Compound & Space group & Method & Cell volume per atom [A^3/atom] & observed \\
\hline
BaSrPtSi & R3m & r²SCAN & 35.1 & - \\
AuInBi & R$\bar{3}$m & PBEsol & 25.7 & - \\
HoCuAs$_{2}$ & P4/nmm & PBEsol & 17.9 & volume = 18.34 Å³/atom (diffraction) \\
CsTcF$_{6}$ & R$\bar{3}$m & vdW-DF-C09 & 17.1 & - \\
infinite-layer CaCuO$_{2}$ & - & PBEsol & 11.5 & - \\
CsPbI$_{3}$ & Cmcm & LDA & 41.7 & CsPbI3 (Pnma): volume = 44.51 Å³/atom (295 K, diffraction) \\
beta-Co & - & PBEsol & 10.4 & volume = 11.17 Å³/atom (diffraction) \\
MgLaInSiO$_{6}$ & I$\bar{4}$ & MACE-MPA-0 (machine-learned potential) & 10.9 & - \\
Sb4Te3SeBr4 & P3m1 & rVV10 & 33.1 & - \\
Ca$_{2}$BiSbO$_{7}$ & Imma & HSE06 & 13.4 & - \\
NbAu$_{6}$Zn & P4/mmm & PBEsol & 16.8 & - \\
SrYGa$_{4}$ & I$\bar{4}$m2 & PBEsol & 22.2 & - \\
Mg$_{5}$Ni & P4/mmm & r²SCAN & 19.4 & - \\
LaCu$_{2}$SnSb & P4/nmm & PBEsol & 20.8 & - \\
HfPdAu$_{2}$ & Pmmn & PBEsol & 16.8 & - \\
TaNbVWTe8 & Cm & r2SCAN+rVV10 & 26.8 & - \\